According to r2SCAN, Y3Sc4N7 (C2/m, No. 12) has a formation energy of -2.04 eV per atom.
According to PET-OMAD-S (machine-learned potential), Sc4InN5 (R-3m, No. 166) has a bulk modulus of 197 GPa.
According to HSE06@PBE, an atomically thin sheet of Ga3Se2S (biaxial strain ε∥ = +1.5%) has an electron affinity of 3.96 eV.
According to WC, CoBC (P-6m2, No. 187) (pressurized to 3 GPa) has a magnetic moment of 0.53 μB per atom.
At the PBEsol level, CuAu-I ordered InGaAs2 (biaxial ε∥ = +0.5%, (001) plane) shows a lattice constant a of 4.169 Å, a lattice constant c of 5.873 Å, a density of 5.440 g/cm³, a mean distance to the nearest neighbour of 2.518 Å, a shortest distance from As to its first shell of neighbours of 2.485 Å and a longest distance from As to its first shell of neighbours of 2.618 Å.
At the PBE level, AlNb4N5 (C2/m, No. 12) (biaxial ε∥ = -2%, (100) plane) shows a volume of 10.2 Å³ per atom.
According to BLYP, SnCoN2 (P3m1, No. 156) has a formation energy of 0.49 eV per atom.
At the LDA level, Cs2S3 (dicesium trisulfide) (Cmc2_1, No. 36) (keeping the Cs2Se3 lattice) shows a calculated band gap of 1.25 eV.
According to PET-OMAD-S (machine-learned potential), Li2VBiO6 (R3) has a volume of 10.9 Å³ per atom.
According to LDA (VWN), FePd (R-3m) (at 3 GPa) has a density of states within about 0.2 eV of the Fermi level of 0.825 states/eV per atom, a mean Fermi velocity of 4.009 10⁵ m/s, a spin polarisation near the Fermi level of -64.29 % and a largest spin moment on one atom of 2.834 μB. In experiments on FePd (CuAuI type, P4/mmm) at ambient pressure, the ordered moment is 2.85 μB (for Fe).
At the WC level, Fe3Sn (P63/mmc) (spins ferromagnetic) (remark: doubtful: it includes the strain energy of another functional's geometry) shows a formation energy of 0.01 eV per atom.
According to PBEsol, beta-tin silicon has a density of states within about 0.2 eV of the Fermi level of 0.357 states/eV per atom and a mean Fermi velocity of 12.79 10⁵ m/s.
At the vdW-DF level, Sn6AgAu5 (P-3m1, No. 164) shows a density of states within about 0.4 eV of the Fermi level of 0.395 states/eV per atom.
According to LDA, Sc2Ge2Te5 (P-3m1) (P-3m1 order with 43% unlike pairs) has a volume of 27.2 Å³ per atom.
At the PBEsol level, CSi11 (P3m1, No. 156) shows a formation energy of 0.18 eV per atom.
According to PBEsol, LuNi2B2C (I4/mmm) has a density of states within about 0.2 eV of the Fermi level of 0.494 states/eV per atom.
At the PBEsol level, Zr5SiN8 (R-3m, No. 166) (pressurized to 10 GPa) (remark: doubtful) shows a hole mass (harmonic mean over directions) of 0.589 m_e.
At the PBE+D3 level, Al2AsSb (R3m) (-0.75% biaxial strain in the (0001) plane) shows a calculated smallest direct gap of 0.496 eV.
According to WC, Rh4ZrY (F-43m, No. 216) (pressurized to 15 GPa) has a density of states within about 0.2 eV of the Fermi level of 0.646 states/eV per atom.
At the AM05 level, MnVPSb (P3m1) (at 2 GPa) shows a density of states within about 0.2 eV of the Fermi level of 0.580 states/eV per atom, a mean Fermi velocity of 2.259 10⁵ m/s, a spin polarisation near the Fermi level of -29.55 % and a largest spin moment on one atom of 1.898 μB.
According to HSE06@PBE, a sheet of GeSb2Se2Te2 (+1.2% biaxial strain in its plane) (remark: doubtful) has an ionization energy of 6.14 eV.
According to PBE, cubic BaZrO3 (Pm-3m) (+1.5% biaxial strain in the (001) plane) has a volume of 15.5 Å³ per atom. When unstrained BaZrO3 (Pm-3m) is measured, the volume is 14.73 Å³/atom (diffraction).
According to PBEsol, HfC (hafnium carbide) (R3m, No. 160) (biaxial ε∥ = +1.2%, (11-20) plane) has a volume of 15.6 Å³ per atom.
According to MACE-MPA-0 (machine-learned potential), ScInGa2N4 (Pm) (+4.5% uniaxial strain along [100]) has an energy relative to the unstrained cell of 15.05 meV/atom and a uniaxial stress, positive in tension of 8.177 GPa.
According to PBEsol, Co7Fe (P-6m2, No. 187) (biaxial ε∥ = -0.8%, (0001) plane) has a magnetic moment of 1.66 μB per atom.
At the PET-OMat-S (machine-learned potential) level, FeNiB8 (C2/m) shows a volume of 7.5 Å³ per atom.
According to MACE-MPA-0 (machine-learned potential), TiHfPb2O6 (Pmm2, No. 25) has a volume of 14.0 Å³ per atom.
At the PBE level, ScLiS2 (R-3m, No. 166) shows a volume of 18.0 Å³ per atom.
According to LDA, AuInO (P-42m, No. 111) (remark: doubtful: it includes the strain energy of another functional's geometry) has a formation energy of -0.24 eV per atom.
According to PBE, a sheet of Cd5SnO6 has a calculated smallest direct gap of 1.663 eV.
At the PBE level, Al3YN4 (Pm-3m, No. 221) shows a density of 4.450 g/cm³, a mean distance to the nearest neighbour of 2.192 Å, a lattice constant a of 4.384 Å and a mean distance from the Al site to its 6 nearest neighbours of 2.192 Å.
At the PBE+D3(BJ) level, WS3 (P-421m) shows a calculated band gap of 0.64 eV.